When WMoO6 (P4mm) (+0.8% uniaxial strain along [100]) is calculated with BLYP, the average volume per atom is 14.9 Å3/atom. We ran LDA on CuBiH₄ (copper bismuth hydride) (Cmmm, #65) (4 GPa) and found that its average volume per atom is 9.9 Å3/atom. When intermetallic TaCu (C2/m, #12) ([100] axis strained uniaxially by -0.5%) is calculated with PBEsol, the average volume per atom is 15.0 Å3/atom. When Sn4S7Se (Cm) (-1.5% biaxial strain in the (100) plane) is calculated with PBE+D3(BJ), the average volume per atom is 22.5 Å3/atom. When GeSnO₄ (Cmmm, #65) ([010] axis strained uniaxially by +1.5%) is calculated with SevenNet-l3i5 (machine-learned potential), the average volume per atom is 11.3 Å3/atom. We ran PBEsol on TiWCN (R3m) (at 12 GPa) and found that its average volume per atom is 9.6 Å3/atom. When CaAl₂TiO₆ (calcium aluminum titanium oxide) (P4/mmm, #123) is calculated with MACE-MPA-0 (machine-learned potential), the average volume per atom is 9.8 Å3/atom. When Ga₄Se₃S (P3m1, #156) is calculated with PBE+D3(BJ), the average volume per atom is 23.6 Å3/atom. We ran r2SCAN on NbTi₃O₈ (niobium titanium oxide) (C2/m, #12) (biaxially strained by +1.2% in the (100) plane) and found that its average volume per atom is 10.9 Å3/atom. We ran r2SCAN on wurtzite CdSe (P6₃mc, #186) and found that its average volume per atom is 28.9 Å3/atom. When CdSe (P63mc) is measured, the volume is 28.05 Å³/atom (diffraction). We ran PBEsol on Sc₃CoC₄ (scandium cobalt carbide) (Immm, #71) ([100] axis strained uniaxially by -3%) and found that its average volume per atom is 10.7 Å3/atom. When unstrained Sc3CoC4 (Immm) is measured, the volume is 11.11 Å³/atom (293 K, diffraction). When Mg3SSeTe (P3m1) is calculated with PBE, the average volume per atom is 27.8 Å3/atom. When intermetallic SrCd (Pm3̄m, #221) is calculated with RPBE, the average volume per atom is 35.9 Å3/atom. As measured, it has a volume of 32.07 Å³/atom (diffraction). We ran PBE on Ni₄La₂GeP₃ (P4mm, #99) and found that its average volume per atom is 15.9 Å3/atom. We ran PET-OMAD-S (machine-learned potential) on Al4Sb3As (Amm2) (-0.8% biaxial strain in the (001) plane) and found that its average volume per atom is 27.3 Å3/atom. When InOBr (Pmmn, #59) ([010] axis strained uniaxially by +1.5%) is calculated with PET-OMat-S+D3(BJ) (machine-learned potential), the average volume per atom is 21.7 Å3/atom. We ran CHGNet 0.3.0 (machine-learned potential) on AgNa₄Cl₅ (silver sodium chloride) (Immm, #71) and found that its average volume per atom is 22.7 Å3/atom. We ran PBEsol on Ag₂SeS (R3̄m, #166) and found that its average volume per atom is 18.5 Å3/atom. We ran LDA on AlGa₃B₂N₆ (Cm, #8) (5 GPa) and found that its average volume per atom is 8.9 Å3/atom. We ran PBEsol on GeSi₁₁C₂ (R3m, #160) and found that its average volume per atom is 17.3 Å3/atom. When Co₂MnP₂O₈ (P2₁/c, #14) is calculated with PBE+U, the average volume per atom is 11.9 Å3/atom. When RbAgS (P4/nmm) is calculated with PBEsol, the average volume per atom is 24.5 Å3/atom. When NiAgAsCl (R3m, #160) (10 GPa) is calculated with PBEsol, the average volume per atom is 15.5 Å3/atom. We ran r2SCAN on ThCu₂H₂ (thorium copper hydride) (P6/mmm, #191) and found that its average volume per atom is 12.3 Å3/atom.